compound, space group, system, theory, remark, result, experiment
tetragonal ordered Zr0.5Ti0.5O2 (100), "I-4m2, No. 119", 9.7 Å film, PBEsol, -, calculated E_g 2.40 eV, "bulk Zr0.5Ti0.5O2 (alloy, Pbcn): band gap = 3.65 eV (diffuse reflectance at room temperature)"
rhombohedral ordered Ga0.2Al0.8As (11-20), "R3m, No. 160", 6.1 Å film, PBE, -, mean nearest-neighbor separation 2.467 Å; slab thickness between the outermost nuclei 4.552 Å; smallest interatomic separation 2.448 Å, -
GaBi, P4/nmm, "(100) surface, 11.7 Å film", MS2, -, workfunction 4.24 eV, -
orthorhombic CsKPO3F, "Pnma, No. 62", -, r2SCAN, -, atomic volume 18.3 Å^3/atom, -
Ge2SSe, P21/m, "sheet, 1 layer", rev-vdW-DF2, -, enthalpy of formation -0.19 eV per atom, -
monoclinic Pb6S5Se, "C2/m, No. 12", -, PBE, -, incompressibility 52 GPa, -
Hf2ZrS3, R32, -, PBE, -, enthalpy of formation -1.55 eV per atom, -
beta-Ge3N4 (0001), "P6_3/m, No. 176", 4.7 Å film, PBE, -, ionisation energy 6.11 eV, -
orthorhombic ZrWMo2Si4, "Pmm2, No. 25", "Ta substitutional on W (Ta(W)), 1 in 4", SevenNet-0 (machine-learned potential), -, substitutional energy -0.74 eV, -
β-LiAl, "Fd-3m, No. 227", "Zn substitutional on Al (Zn(Al)), 3.12% Zn", PW91, doubtful, density of electronic states g(E) within roughly 0.4 eV on either side of the Fermi level 0.133 states/eV per atom, -
c-BAs (110), -, 16.9 Å film, PBE+D3(BJ), -, calculated E_g 0.32 eV, "BAs (cubic, F-43m): band gap = 2.1 eV (single crystal, (110) face, approximate, interior of cleaved surface, p-type, possible tip-induced band bending, scanning tunnelling spectroscopy)"
cubic ZrPtSi, "F-43m, No. 216", "Ge substitutional on Si (Ge(Si)), 1 in 8", PBEsol, -, calculated widest band gap in the vicinity of the Fermi level 1.338 eV; calculated HOMO-LUMO gap 1.338 eV, -
trigonal InAl2P2As, "P3m1, No. 156", "neutral missing P atom (V(P)) (next to 3 Al and 1 In), 24-atom cell", PBEsol, "doubtful: the moment doesn't fit the electron count, so bands are partly filled on this k-mesh", net spin magnetic moment per cell 0.776 μ_B; max. atomic spin moment m_s 0.040 μ_B, -
Hg4SeS3, P-43m, -, Stillinger-Weber (force field), -, Debye characteristic temperature from elastic data 192.2 K, -
monoclinic NiAl3 (010), "P2_1/m, No. 11", 7.2 Å film, PBEsol, -, surface energy per unit area 1.35 J/m^2, -
orthorhombic ordered In0.6Ga0.4P0.2As0.8 (100), "Imm2, No. 44", 8.4 Å film, PBE, -, surface energy per unit area 0.47 J/m^2, -
beta-Nb2N, P-31m, "(10-10) surface, 4.6 Å film", revPBE, doubtful: it includes the strain energy of another functional's geometry, surface energy per unit area 2.55 J/m^2, -
trigonal ordered In0.5Ga0.5Se0.5Te0.5, "P3m1, No. 156", "two-dimensional (2D) nanosheet, 2 layers", PBE+D3(BJ), doubtful, ionisation energy 5.20 eV, -
trigonal Li2SnF6 (10-10), "P-31m, No. 162", 8.7 Å film, PBE, -, CBM depth below vacuum 3.61 eV, -
Al4GaAs3Sb2, R3m, -, MACE-MPA-0 (machine-learned potential), -, "C44 24.43 GPa; ω_max(Γ) of the simulation cell 338.3 1/cm; E_mix (ref. Ga5As3Sb2 and Al5As3Sb2, both R3m) 9.497 meV atom⁻¹", -
monoclinic Ti3Se2O4, "C2, No. 5", "neutral missing O atom (V(O)) (site 2 of 3), 27-atom cell, from the pure elements", revPBE, doubtful: it includes the strain energy of another functional's geometry, defect formation enthalpy ΔH_f 5.91 eV, -
hexagonal ordered W0.5Mo0.5SeTe, "P-6m2, No. 187", -, rev-vdW-DF2, -, calculated widest band gap in the vicinity of the Fermi level 0.763 eV; calculated HOMO-LUMO gap 0.763 eV, -
orthorhombic LaSbTe, "Cmme, No. 67", under +0.8% of biaxial strain in the (110) plane (on the ordered crystal's own axes), PBE, doubtful, density of electronic states g(E) within roughly 0.4 eV on either side of the Fermi level 0.223 states/eV per atom, -
monoclinic ordered TiGe0.25Si1.75, "C2, No. 5", "Ga substitutional on Si (Ga(Si)) (site 1 of 5), 14.3% Ga", LDA, -, density of electronic states g(E) within roughly 0.4 eV on either side of the Fermi level 0.425 states/eV per atom, -